Calculated properties

r2SCAN predicts that triclinic In6Pt6Ni4Zr10Sb3Te in P1, #1 has a bulk modulus B of 132 GPa. r2SCAN predicts that monoclinic Co4Mo3NbSi4 in Cm, #8 has a computed energy gap of 0.0 eV. r2SCAN+rVV10, against HSE06's band edges gives H in an interstitial position (H_{i}) in monoclinic ordered BeSn0.5Si0.5As2 in Pc, #7 a min(ET − EV, EC − ET) for the deepest defect level of 0.40 eV, a donor CTL below the CB minimum of 0.61 eV, an acceptor level above the VBM of 0.40 eV and a formation energy of interstitial H⁺ with the Fermi level at the valence band maximum of 1.54 eV. r2SCAN gives cubic PbO (lead monoxide) in P213, #198 a computed minimum direct band gap of 2.73 eV. Experiment gives PbO (P4/nmm) a smallest direct gap of 2.84 eV (300 K, optical absorption). r2SCAN gives neodymium iridate pyrochlore (species: H2) an energy released on H2 uptake of 2.10 eV per molecule and a H2 uptake by weight in the first reaction step of 0.77 %. vdW-DF3-opt2 gives trigonal Cu2KSb in P-3m1, #164 a computed energy gap of 0.0 eV. r2SCAN predicts that tetragonal SnMg7ScCa in P4/mmm, #123 has a bulk modulus B of 34 GPa. r2SCAN+rVV10 gives hexagonal Sn4InPt4Cs in P-6m2, #187 a modulus of rigidity (G) of 16 GPa and a Young's modulus of elasticity of 44 GPa. r2SCAN gives orthorhombic Al3Cu4Te7 in Cmc21, #36 a volume per atom of 27 Å3/atom. DD-r2SCANH with spin-orbit coupling gives LiCu3S2 in Pn-3m a computed energy gap of 0.8 eV. r2SCAN gives trigonal Y18O18C6N12Te2Se in P-31m, #162 a bulk modulus B of 122 GPa. r2SCAN+rVV10 gives K2SbH in P31 a ΔEf of -0.4 eV/atom.